Task: estimate the r²SCAN+D3(BJ) result for C4H8N2S4 (C2/m).
Answer: formation energy per atom 0.0 eV atom⁻¹

Task: estimate the AM05 result for Y2VAsO8 (I-4).
Answer: formation energy per atom -2.6 eV atom⁻¹

Q: What does LDA give for Cu3NbS3Se (R3m) (remark: doubtful: it includes the strain energy of another functional's geometry)?
A: The formation energy per atom is -0.6 eV atom⁻¹.

Task: estimate the r²SCAN result for BaSc2HfO6 (P4/mmm).
Answer: formation energy per atom -3.2 eV atom⁻¹

Task: estimate the RPA@r²SCAN result for Ta2CoB2 (Immm).
Answer: formation energy per atom -0.7 eV atom⁻¹

Task: estimate the GGA-PBEsol result for Nd2ScNO3 (I4mm).
Answer: formation energy per atom -2.9 eV atom⁻¹

Q: What does HSE give for Ca2GeP2 (Cmc21)?
A: The formation energy per atom is -0.8 eV atom⁻¹.

Q: What does mBEEF give for Hf4Ni3Zn (P4/mmm) (remark: doubtful: it includes the strain energy of another functional's geometry)?
A: The formation energy per atom is -0.4 eV atom⁻¹.

Task: estimate the GGA-PBEsol result for Ta5WMo6 (Immm).
Answer: formation energy per atom -0.2 eV atom⁻¹

Q: What does r²SCAN give for LaRu2Ga (Cmcm)?
A: The formation energy per atom is -0.3 eV atom⁻¹.

Q: What does r²SCAN give for UCuAs2 (P4/nmm)?
A: The formation energy per atom is -0.7 eV atom⁻¹.

Task: estimate the HSE result for TiMoNi2Al4 (Pmm2).
Answer: formation energy per atom -0.4 eV atom⁻¹

Q: What does WC give for AuAgSn4 (I-4m2) (remark: doubtful: it includes the strain energy of another functional's geometry)?
A: The formation energy per atom is 0.0 eV atom⁻¹.

Q: What does r²SCAN give for W2NbAl5 (I4/mmm)?
A: The formation energy per atom is -0.2 eV atom⁻¹.

Task: estimate the mBEEF result for Ca2N2Cl (C2/c) (remark: doubtful: it includes the strain energy of another functional's geometry).
Answer: formation energy per atom -1.3 eV atom⁻¹

Task: estimate the SCAN result for IrGa (R-3m) (remark: doubtful: it includes the strain energy of another functional's geometry).
Answer: formation energy per atom -0.2 eV atom⁻¹
In experiments on IrGa (Pm-3m), the formation enthalpy is -86.6 kJ/mol, or -0.4488 eV/atom (298 K, direct synthesis calorimetry).

Q: What does GGA-PBEsol give for VMnCoPt (Pmmm) (remark: doubtful)?
A: The formation energy per atom is -0.3 eV atom⁻¹.

Q: What does r²SCAN give for Hf2Ni2Zn3 (C2/m)?
A: The formation energy per atom is -0.4 eV atom⁻¹.

Task: estimate the PET-OMat-S (machine-learned potential) result for NbW5Mo2 (P42/mmc).
Answer: formation energy per atom 0.0 eV atom⁻¹

Task: estimate the GGA-PBEsol result for In3Al2P4As (R3m).
Answer: formation energy per atom -0.3 eV atom⁻¹

Q: What does r²SCAN+rVV10 give for Ge3SiC6 (R3m)?
A: The formation energy per atom is 0.8 eV atom⁻¹.

Task: estimate the r²SCAN+D3(BJ) result for CBrN (Pmmn).
Answer: formation energy per atom 0.4 eV atom⁻¹
As measured, it has a formation enthalpy of 33.58 kcal/mol (298 K).

Task: estimate the PET-OMat-S (machine-learned potential) result for Ta2W7 (P-3m1).
Answer: formation energy per atom -0.1 eV atom⁻¹

Task: estimate the RPA@r²SCAN result for WRuCu (I4mm).
Answer: formation energy per atom 0.2 eV atom⁻¹